First-principles data

According to PET-OMAD-S+D3(BJ) (machine-learned potential), CdCa2IBr5 (Cm, #8) (ε = +2.4% along [010], all other strain components zero) has a frequency of the lowest Γ-point optical mode (negative values denote imaginary frequencies) of 28.87 cm-1.
At the DFT-r2SCAN level, alpha-cadmium diphosphide (-1% axial strain in the [010] direction) shows an a of 9.964 Å, a length of lattice vector b of 5.378 Å, a lattice constant c of 5.219 Å, a ρ of 4.141 g/cm³, a mean nearest-neighbor separation of 2.298 Å and a smallest first-neighbour distance of cadmium of 2.551 Å. In experiments on CdP2 (Pna21), a = 9.9, b = 5.408, c = 5.171 Å (diffraction, on the paper's own axes). In experiments on unstrained CdP2 (α, Pna21), the density is 4.18 g/cm³ (single crystal, X-ray).
According to DFT-HSE06, AgCuB2S4 (I-4, #82) (+2.4% equibiaxial strain in (100)) (remark: without LO-TO splitting) has a top zone-centre optical mode of 663 cm-1.
According to DFT (LDA), Ag3CsBr4 (Pm-3m, #221) has a CBM effective mass of 0.19 m₀.
At the DFT-PBEsol level, barium lithium orthosilicate (Li2BaSiO4) (I-42m, #121) shows a volume per atom of 12.2 Å³/atom. Measurements on Li2BaSiO4 (P63cm) find a volume of 12.55 Å³/atom (298 K, diffraction).
At the rVV10 level, Zr3S3Se2Te (P3m1, #156) (-0.8% equibiaxial strain in (0001)) shows a calculated electronic band gap of 0.00 eV.
At the DFT-r2SCAN level, Au2AsPO8 (C2) (remark: doubtful: two programs disagree under PBEsol) shows a length of lattice vector b of 5.786 Å and an average nearest-neighbor distance around As (CN = 4) of 1.698 Å.
At the RPA@r²SCAN level, Zr2N2Se (P-3m1, #164) shows a formation enthalpy of -1.75 eV atom⁻¹.
According to PET-MAD-S 1.6 (machine-learned potential), Rh2LaB2O (I4/mmm, #139) has a volume per atom of 12.6 Å³/atom.
According to DFT-r2SCAN, Lu3LaS4F4 (Imm2, #44) (remark: without LO-TO splitting) has a top zone-centre optical mode of 421 cm-1.
At the HISS level, γ-trisilicon tetranitride (Fd-3m, #227) (sheared by +5.4% between the [001] and [110] axes) shows a calculated electronic band gap of 4.82 eV. As measured, unstrained Si3N4 (cubic spinel, Fd-3m) has a band gap of 4.8 eV (powder, soft X-ray absorption and emission spectroscopy).
According to PET-OMat-S (machine-learned potential), TiPdGe (P-62m) has a volume per atom of 15.9 Å³/atom. In experiments on it, the volume is 15.52 Å³/atom (293 K, diffraction).